compound	space group	case	method	computed band gap [eV]	measured
Mg3Be3Se5Te	P3m1	-	HSE06 hybrid DFT	2.9	-
RhSbTe	Pmn21	-	HSE06 hybrid DFT	0.0	-
Fr3CsBrCl3	Amm2	-	HSE06 hybrid DFT	5.4	-
SrAl2O4	P21	-1% biaxial strain in the (100) plane	r2SCAN meta-GGA	5.0	unstrained SrAl2O4 (P21): optical gap 6.5 eV (onset of fundamental absorption in VUV spectra)
triclinic C9H5N	P-1, #2	external pressure of 1 GPa	r²SCAN+D3(BJ)	3.0	-
trigonal Cd3SiS2F6	P-3m1, #164	same cell size and shape as Hg3SiS2F6	DD-r²SCANH	5.5	-
orthorhombic Ru3CuPtNi7	Pmmm, #47	-	AM05	0.0	-
triclinic CH7B3O	P-1, #2	-	DFT-LDA	3.8	-